[B3PW91] WMoS4 (P-6m2), -1.5% biaxial strain in the (0001) plane: computed Eg (direct) = 2.810 eV [experimental value: unstrained Mo0.5W0.5S2 (alloy, 2H, P63/mmc): smallest direct gap 1.94 eV (80 K, reflectance spectroscopy)]